Formula  Space group  System  Theory  Remark  Result  measured
orthorhombic Al2N3Ti  Cmmm  on the lattice of Sc2TiN3  PBEsol  -  elastic Debye temperature 739.3 K  -
orthorhombic Co5CuIn6  Cmmm  -  PBEsol  -  volume 15 Å³/atom  -
monoclinic As2Te5  C2/m  -  r²SCAN+D3(BJ)  -  volume 32 Å³/atom  -
rhombohedral Mo3Ti  R-3m  +1.5% biaxial strain in the (11-20) plane  EAM (force field)  -  energy relative to the unstrained cell 7.985 meV/atom; mean in-plane stress, positive in tension 5.168 GPa  -
orthorhombic Al2Ru  Cmcm  -  RPA@r²SCAN  -  energy relative to the Fddd structure 93.35 meV/atom  -
hexagonal SnTi  P63/mmc  -  PET-OMAD-S (machine-learned potential)  without LO-TO splitting  highest zone-center phonon frequency 286 cm-1  -
rutile MoO2  P42/mnm  -  TM  -  density of states within about 0.2 eV of the Fermi level 0.234 states/eV per atom; spin polarisation near the Fermi level 88.87 %; largest spin moment on one atom 1.802 μB  -
Al2OTeCl2  Pmmn  at 1 GPa  PBEsol  -  density of states within about 0.4 eV of the Fermi level 0.135 states/eV per atom  -
tetragonal O4WZn  I41/a  -  TASK  -  calculated band gap 2.8 eV  -
monoclinic O6Sb2Zn  C2/m  at 10 GPa  PBEsol  doubtful  hole mass (harmonic mean over directions) 1.220 m_e  -
PbCd2STe2  Imm2  -  r²SCAN  -  mean electron effective mass 0.40 m_e  -
trigonal Fe3Mn2Tl4  P-3m1  at 12 GPa  rVV10  -  density of states within about 0.2 eV of the Fermi level 0.660 states/eV per atom; spin polarisation near the Fermi level -36.97 %; largest spin moment on one atom 3.144 μB  -
hexagonal SZr2  P63/mmc  at 7.5 GPa  OFR2  -  volume 19 Å³/atom  -
tetragonal Cs2I5Sc  P4/mmm  +1.5% uniaxial strain along [001], other dimensions held  HSE06  -  calculated smallest direct gap 3.146 eV; energy relative to the unstrained cell 0.979 meV/atom; uniaxial stress, positive in tension 0.411 GPa  -
Ti2InN  P63/mmc  -  PBEsol  -  volume 14 Å³/atom  -
tetragonal GeLaMn2Si  I4mm  spins ferromagnetic  PBEsol  -  density of states within about 0.4 eV of the Fermi level 0.703 states/eV per atom; spin polarisation near the Fermi level -21.15 %; largest spin moment on one atom 1.900 μB  -
monoclinic Ca2Ge2Ni3P2Pd  C2  -  PET-OMat-S (machine-learned potential)  without LO-TO splitting  highest zone-center phonon frequency 321 cm-1  -
paraelectric LiNbO3  R-3c  -  vdW-DF  -  calculated smallest direct gap 2.691 eV  LiNbO3 (R3c): smallest direct gap = 4.12 eV (optical absorption)
Ca2In3GaB4O14  R3  -  r²SCAN  -  formation energy -2.4 eV/atom  -
TiVCr2N4  Pmmm  at 6 GPa  r²SCAN  -  volume 9 Å³/atom  -
tetragonal AlGa3Pt4Sr2  P-4m2  +2% uniaxial strain along [001]  LAK  -  density of states within about 0.2 eV of the Fermi level 0.437 states/eV per atom  -
LuBiC3N6  R3  -1% biaxial strain in the (0001) plane  HSE06  -  calculated smallest direct gap 3.999 eV; energy relative to the unstrained cell 1.115 meV/atom; mean in-plane stress, positive in tension -0.870 GPa  -
monoclinic Cr2MnO8Zr  Cm  -  PBEsol  -  formation energy -2.2 eV/atom  -
TiSiC2  P63mc  -  r²SCAN  doubtful  hole mass (harmonic mean over directions) 1.546 m_e  -